Calculated properties

Formula & Symmetry & Functional & Remark & Result & expt. \\
\hline
γ2-Al$_8$Cr$_5$ & - & r2SCAN meta-GGA & - & largest atomic magnetic moment 2.87 μB; spontaneous magnetization 0.11 T; magnitude of the spin polarization at the Fermi level 19 % & - \\
MgNiSnO4 & Imma & r2SCAN meta-GGA & - & largest atomic magnetic moment 1.65 μB; spontaneous magnetization 0.00 T; FM stabilisation energy against the most favourable competing order -7 meV per magnetic atom & - \\
CuNa$_4$O$_3$ & Cc & r2SCAN+U+rVV10 & the magnetic order is undecided & largest atomic magnetic moment 0.59 μB; spontaneous magnetization 0.10 T; FM stabilisation energy against the most favourable competing order 0.0 meV per magnetic atom & - \\
Ca$_6$O$_8$V & Fm-3m & HSE06 hybrid DFT & the magnetic order is undecided & largest atomic magnetic moment 0.80 μB; spontaneous magnetization 0.00 T; FM stabilisation energy against the most favourable competing order 0.0 meV per magnetic atom & - \\
cubic Laves phase Co$_2$Hf & - & r2SCAN meta-GGA & - & largest atomic magnetic moment 1.34 μB; spontaneous magnetization 0.58 T; magnitude of the spin polarization at the Fermi level 8 %; FM stabilisation energy against the most favourable competing order 70 meV per magnetic atom & - \\
Mn$_{23}$Th$_6$ & Fm-3m & r2SCAN meta-GGA & - & largest atomic magnetic moment 3.82 μB; spontaneous magnetization 0.65 T; magnitude of the spin polarization at the Fermi level 2 %; FM stabilisation energy against the most favourable competing order -238 meV per magnetic atom & - \\
MnGa2Se4 & I-4 & HSE06 hybrid DFT & - & largest atomic magnetic moment 4.42 μB; spontaneous magnetization 0.00 T; FM stabilisation energy against the most favourable competing order -4 meV per magnetic atom & ordered moment = 4.8 μB (for Mn, neutron powder diffraction at 4.2 and 3 K) \\
BiO$_6$RuSr$_2$ & C2/m & r2SCAN meta-GGA & - & largest atomic magnetic moment 1.60 μB; spontaneous magnetization 0.00 T; FM stabilisation energy against the most favourable competing order -35 meV per magnetic atom & - \\
Ge$_2$RuY$_2$ & C2/m & r2SCAN meta-GGA & the magnetic order is undecided & largest atomic magnetic moment 0.06 μB; spontaneous magnetization 0.02 T; magnitude of the spin polarization at the Fermi level 26 %; FM stabilisation energy against the most favourable competing order 2 meV per magnetic atom & - \\
Ce2AlVO6 & P21/c & r2SCAN+U & the magnetic order is undecided & largest atomic magnetic moment 1.50 μB; spontaneous magnetization 0.41 T; FM stabilisation energy against the most favourable competing order 1 meV per magnetic atom & - \\
CaH$_8$La$_3$ & Pm-3m & r2SCAN meta-GGA & the magnetic order is undecided & largest atomic magnetic moment 0.04 μB; spontaneous magnetization 0.06 T; magnitude of the spin polarization at the Fermi level 22 % & - \\
MnNiO$_6$Sc$_2$ & R3 & r2SCAN+U & the magnetic order is undecided & largest atomic magnetic moment 2.57 μB; spontaneous magnetization 0.11 T; FM stabilisation energy against the most favourable competing order -5 meV per magnetic atom & - \\
spinel CdO$_4$V$_2$ & - & r2SCAN meta-GGA & - & largest atomic magnetic moment 1.49 μB; spontaneous magnetization 0.00 T & CdO4V2 (I41/amd): ordered moment = 1.19 μB (powder, for V) \\
Co$_4$MgTb & F-43m & r2SCAN meta-GGA & 4f moments left out & largest atomic magnetic moment 1.71 μB; spontaneous magnetization 0.75 T; magnitude of the spin polarization at the Fermi level 65 %; FM stabilisation energy against the most favourable competing order 61 meV per magnetic atom & saturation moment per atom = 0.4667 μB (powder, 10 K, saturation magnetization) \\
CaLuMn$_4$Si$_4$ & P4/mmm & r2SCAN meta-GGA & - & largest atomic magnetic moment 3.27 μB; spontaneous magnetization 0.00 T; magnitude of the spin polarization at the Fermi level 0.00 %; FM stabilisation energy against the most favourable competing order -76 meV per magnetic atom & - \\
CrLiO$_4$V & Imma & r2SCAN+U & the magnetic order is undecided & largest atomic magnetic moment 2.40 μB; spontaneous magnetization 0.00 T; FM stabilisation energy against the most favourable competing order -16 meV per magnetic atom & - \\